Simulation summary

According to PBE, Li2TaOsO6 (R3) (+1.2% biaxial strain in the (0001) plane) has a lattice parameter a of 5.232 angstrom, a cell length c of 13.59 angstrom, a mass density of 7.436 g cm⁻³, an average distance from each atom to its closest neighbor of 1.986 angstrom, a min. Li–1NN distance of 2.045 angstrom and a maximum first-shell Li–neighbour separation r_max of 2.051 angstrom. According to r²SCAN, monoclinic ZnCd3Se4 (P21, no. 4) has a lattice parameter a of 7.376 angstrom, a b-axis lattice constant of 6.932 angstrom, a cell length c of 8.519 angstrom, a mass density of 5.478 g cm⁻³, an average distance from each atom to its closest neighbor of 2.554 angstrom and a ∠(a, c) of the conventional cell of 90.03 °. According to r²SCAN, tetragonal Ru5Nb2Ta2Ti (P4/mmm, no. 123) (at 2.5 GPa) has a lattice parameter a of 3.054 angstrom, a cell length c of 16.52 angstrom, a mass density of 11.87 g cm⁻³, an average distance from each atom to its closest neighbor of 2.683 angstrom, a min. Ta–1NN distance of 2.660 angstrom and a maximum first-shell Ta–neighbour separation r_max of 3.373 angstrom. At the PBEsol level, monoclinic Al2GaInO6 (Cm, no. 8) (-0.75% biaxial strain in the (010) plane) shows a lattice parameter a of 12.23 angstrom, a b-axis lattice constant of 3.083 angstrom, a cell length c of 5.850 angstrom, a mass density of 5.176 g cm⁻³, an average distance from each atom to its closest neighbor of 1.844 angstrom and a min. Al–1NN distance of 1.762 angstrom. According to r²SCAN, monoclinic MoVTaO8 (Cm, no. 8) (-4.5% biaxial strain in the (100) plane) has a lattice parameter a of 20.64 angstrom, a b-axis lattice constant of 3.574 angstrom, a cell length c of 3.765 angstrom, a mass density of 5.450 g cm⁻³, an average distance from each atom to its closest neighbor of 1.779 angstrom and a min. Mo–1NN distance of 1.715 angstrom. According to PBE+U, monoclinic Fe3Li3OF7 (Cc, no. 9) has a lattice parameter a of 10.65 angstrom, a b-axis lattice constant of 6.089 angstrom, a cell length c of 10.65 angstrom and a ∠(a, c) of the conventional cell of 108.9 °. At the PBEsol level, orthorhombic VHfO4 (Cmmm, no. 65) shows a lattice parameter a of 6.527 angstrom, a b-axis lattice constant of 6.590 angstrom, a cell length c of 3.080 angstrom, a mass density of 7.356 g cm⁻³, an average distance from each atom to its closest neighbor of 1.951 angstrom and a min. Hf–1NN distance of 2.049 angstrom. At the PBE level, rhombohedral LiNaAs2F12 (R-3m, no. 166) shows a lattice parameter a of 5.548 angstrom, a cell length c of 27.95 angstrom, a mass density of 2.726 g cm⁻³, an average distance from each atom to its closest neighbor of 1.823 angstrom, a min. F–1NN distance of 1.769 angstrom and a maximum first-shell F–neighbour separation r_max of 1.771 angstrom. Experimentally, SrKCO3F (P-6m2) has a = 5.26, c = 4.696 Å. At the PBE level, hexagonal SrKCO3F (P-6m2, no. 187) shows a lattice parameter a of 5.327 angstrom, a cell length c of 4.766 angstrom, a mass density of 2.916 g cm⁻³, an average distance from each atom to its closest neighbor of 1.850 angstrom, a min. C–1NN distance of 1.303 angstrom and a maximum first-shell C–neighbour separation r_max of 1.303 angstrom. At the rev-vdW-DF2 level, monoclinic Mo2W2STe7 (Pm, no. 6) (-1% uniaxial strain along [100]) shows a lattice parameter a of 5.975 angstrom, a b-axis lattice constant of 3.497 angstrom, a cell length c of 14.04 angstrom, a mass density of 8.409 g cm⁻³, an average distance from each atom to its closest neighbor of 2.647 angstrom and a min. S–1NN distance of 2.403 angstrom. According to PBEsol, a nanosheet of Pt2SSe3 has a lattice parameter a of 3.655 angstrom, a b-axis lattice constant of 6.333 angstrom, an average distance from each atom to its closest neighbor of 2.441 angstrom, a thickness d from the bottommost to the topmost atom of 2.670 angstrom, a min. S–1NN distance of 2.387 angstrom and a maximum first-shell S–neighbour separation r_max of 2.402 angstrom. At the PBEsol level, orthorhombic ZnB4Ge (Pmmm, no. 47) (at 6 GPa) shows a lattice parameter a of 3.020 angstrom, a b-axis lattice constant of 3.457 angstrom, a cell length c of 5.238 angstrom, a mass density of 5.503 g cm⁻³, an average distance from each atom to its closest neighbor of 1.973 angstrom and a min. Zn–1NN distance of 2.449 angstrom.